compound  space group  case  functional  remark  result  experimental value
FGT  P6₃/mmc  -  r2SCAN+rVV10  -  K0 49 GPa  -
Zr₄Mg intermetallic  C2/m  -  PET-OMat-S (machine-learned potential)  -  formation energy per atom 0.06 eV per atom  -
Zn₄P₂ClI  R-3m  -  r2SCAN meta-GGA  -  density of states within about 0.2 eV of the Fermi energy 0.149 states/eV per atom  -
CrGaBr2F  P4/mmm  spins alternating (001) planes  PBEsol+SOC  -  magnetic moment 0.00 μB per atom  -
lead magnesium tungstate  P2₁/c  -  SevenNet-l3i5 (machine-learned potential)  -  average volume per atom 13.2 Å³ per atom  Pb2MgWO6 (Pnma): volume = 12.88 Å³/atom (diffraction)
Ti₂MnPt₂CoAl₂  C222  C222 ordering  HSE06 hybrid DFT  -  magnetic moment 0.25 μB per atom  -
barium calcium manganese antimonide BaCaMn₄Sb₄  Pm  -  PBEsol+DMFT  -  largest screened d-shell local moment in the paramagnetic phase 3.134 μ_B; largest equal-time local magnetic moment of any d shell 3.388 μ_B  -
NiWO4  P2/c  +2% biaxial strain in the (010) plane  r2SCAN meta-GGA  -  magnetic moment 0.33 μB per atom  -
Si₂H₆Cl₅SeTa  Cmc2₁  -  rVV10  -  lowest ω_opt(Γ) (< 0 if imaginary) -42.50 cm⁻¹  -
BaCa₃Rh₆Cu₂ intermetallic  R3m  ε_[0001] = -1.2%, uniaxial  HSE06 hybrid DFT  -  calculated band gap 0.00 eV  -
NdSBr  P4/nmm  -  SevenNet-0 (machine-learned potential)  without LO-TO splitting  highest Γ-point phonon frequency 281 cm⁻¹  -
wurtzite ZnS  P63mc  -  HSE06 hybrid DFT  -  average volume per atom 20.0 Å³ per atom  volume = 19.81 Å³/atom (diffraction)